formula & space group & case & theory & remark & result & expt. \\
\hline
orthorhombic RaNi$_2$P$_4$ & Immm & - & r²SCAN & - & average volume per atom 18.0 Å³/atom & - \\
orthorhombic VO$_2$F & Cmcm & - & r²SCAN & - & high-frequency dielectric constant 4.96 & - \\
MoCl3 & R-3c & - & r²SCAN+U+rVV10 & the magnetic order is undecided & maximum on-site magnetic moment 2.19 Bohr magnetons; spontaneous magnetization 0.39 T; energy change from FM to the most stable non-FM ordering 0.3 meV per magnetic atom & - \\
Ruddlesden–Popper Cs$_2$SnI$_2$Cl$_2$ & - & - & r²SCAN+rVV10 & - & ρ$_{calc}$ 4.06 g/cm3; formation energy with respect to competing phases -8 meV per atom; atomization energy per atom 3.11 eV/atom & - \\
monoclinic K$_2$GeTeS$_2$ & C2/m & - & r²SCAN+rVV10 & - & computed E$_g$ 1.57 eV & - \\
FeNbMo2Se8 & Pmm2 & - & r²SCAN+rVV10 & - & E$_f$ -0.67 eV/atom & - \\
HfAuAl & R3m & - & r²SCAN & - & average volume per atom 18.7 Å³/atom & - \\
LuRhI & P-3m1 & - & r²SCAN+rVV10 & - & total magnetic moment per atom 0.00 μB per atom & - \\
α-Ta2C & P-3m1 & - & GGA-PBE & - & E$_f$ -0.62 eV/atom & formation enthalpy = -203 kJ/mol, or -0.7013 eV/atom (298 K) \\
tetragonal BaLu$_2$PdO$_5$ & P4/mbm & - & r²SCAN & - & ρ$_{calc}$ 9.32 g/cm3; formation energy with respect to competing phases 31 meV per atom; atomization energy per atom 6.14 eV/atom & - \\
rhombohedral HfBe$_6$B$_6$ & R-3m & - & r²SCAN & - & total magnetic moment per atom 0.00 μB per atom & - \\
NiCs$_{2}$PO$_{5}$ & P2$_{1}$/m, No. 11 & - & a learned potential, on a structure that the potential relaxed and DFT didn't & - & V$_{MLIP}$ (MLIP-relaxed geometry, not DFT-relaxed) 17.53 Å³/atom; formation energy from a machine-learning potential on its own relaxed structure without DFT relaxation -2.036 eV/atom; MLIP energy above competing phases (MLIP-relaxed structure, no DFT relaxation) 80 meV per atom & - \\
monoclinic CsCr$_2$F$_5$ & C2/m & - & r²SCAN+U & - & ρ$_{calc}$ 4.06 g/cm3; formation energy with respect to competing phases 56 meV per atom & - \\
tetragonal AgThNSe & P4/nmm & - & HSEsol & - & computed direct gap E$_g$^dir 1.64 eV; ρ$_{calc}$ 9.35 g/cm3; formation energy with respect to competing phases -30 meV per atom & - \\
TlAgSe & Pnma & - & vdW-DF-cx & - & ρ$_{calc}$ 9.14 g/cm3; formation energy with respect to competing phases -17 meV per atom & density = 8.93 g/cm³ (TiNiSi type, X-ray diffraction) \\
Mn3Rh4Bi & R-3m & - & GGA-PBE & - & magnetocrystalline anisotropy field μ_0H_A (PBE, self-consistent) 3.1 T; dimensionless magnetic hardness κ calculated self-consistently with PBE 1.08; ideal maximum energy product (BH)_max calculated self-consistently with PBE 359 kJ/m³; PBE magnetic polarization μ_0M 1.34 T & - \\
LiTlSr2O4 & P2/m & - & r²SCAN & - & ρ$_{calc}$ 6.33 g/cm3 & - \\
cubic V$_2$O$_5$ & I2$_1$3 & - & HSE06 & - & computed direct gap E$_g$^dir 4.61 eV & V2O5 (Pmmn): smallest direct gap = 2.3 eV (powder, diffuse reflectance) \\
rhombohedral LiCuPdI$_6$ & R3 & - & HSE06 & - & computed E$_g$ 0.87 eV & - \\
Ti2WAl & Fm-3m & - & a learned potential, harmonic, on a structure that the potential relaxed and DFT didn't & - & frequency of the softest zone-centre optic mode with a machine-learning interatomic potential (negative when imaginary) 166 cm-1; ω$_{max}$(Γ) (MLIP, no LO-TO splitting) 335 cm-1; lowest vibrational wavenumber among modes that double the unit cell (machine-learned force field, negative when imaginary) 101 cm-1; MLIP minimum phonon frequency ω$_{min}$ (negative if imaginary, otherwise 0) 0 cm-1; phonon ω$_{max}$ (MLIP) 362 cm-1; MLIP-predicted mean phonon wavenumber 217 cm-1 & - \\
tetragonal Ca$_2$MgH$_4$Te & P4/mmm & - & r²SCAN & - & ρ$_{calc}$ 3.20 g/cm3; formation energy with respect to competing phases 107 meV per atom; atomization energy per atom 2.91 eV/atom & - \\
tetragonal ordered RaTe$_{0.8}$Se$_{0.2}$ & I4/m & - & r²SCAN & - & average volume per atom 46.4 Å³/atom & - \\
ScAsO4·2H2O & P21/c & - & r²SCAN+rVV10 & - & average volume per atom 10.8 Å³/atom & - \\
rhombohedral KGdO$_2$ & R-3m & - & GGA-PBE & - & average volume per atom 17.0 Å³/atom & - \\
cubic NaCd$_2$ & Fd-3m & - & LDA & - & total magnetic moment per atom 0.00 μB per atom & - \\
Ti3Nb5 & Im-3m & - & GGA-PBE & - & total magnetic moment per atom 0.00 μB per atom & - \\
Li2C12ICl & P3 & - & HSE06 & - & computed E$_g$ 0.06 eV & - \\
tetragonal LaTeCl & P4/nmm & - & r²SCAN+rVV10 & - & total magnetic moment per atom 0.00 μB per atom & - \\
monoclinic SrNbMo$_2$Te$_3$ & Pm & - & r²SCAN & - & ρ$_{calc}$ 6.92 g/cm3; formation energy with respect to competing phases 30 meV per atom; atomization energy per atom 4.55 eV/atom; D(E$_F$) 0.12 per eV per atom & - \\
MnTcO3 & P-1 & double counting: following, kelvin: 600 & PBEsol+DMFT at 600 K, paramagnetic & - & computed energy gap of the paramagnetic state from dynamical mean-field theory 0.5 eV; maximum persistent local magnetic moment along one axis in the paramagnetic state (DMFT) 4.8 Bohr magnetons; largest instantaneous local magnetic moment along one axis from DMFT 4.81 Bohr magnetons & - \\
BaPo & Fm-3m & - & HSE06 & - & computed direct gap E$_g$^dir 2.59 eV & - \\
orthorhombic MnNi$_4$P & Pmn2$_1$ & - & r²SCAN & - & total magnetic moment per atom 0.85 μB per atom & - \\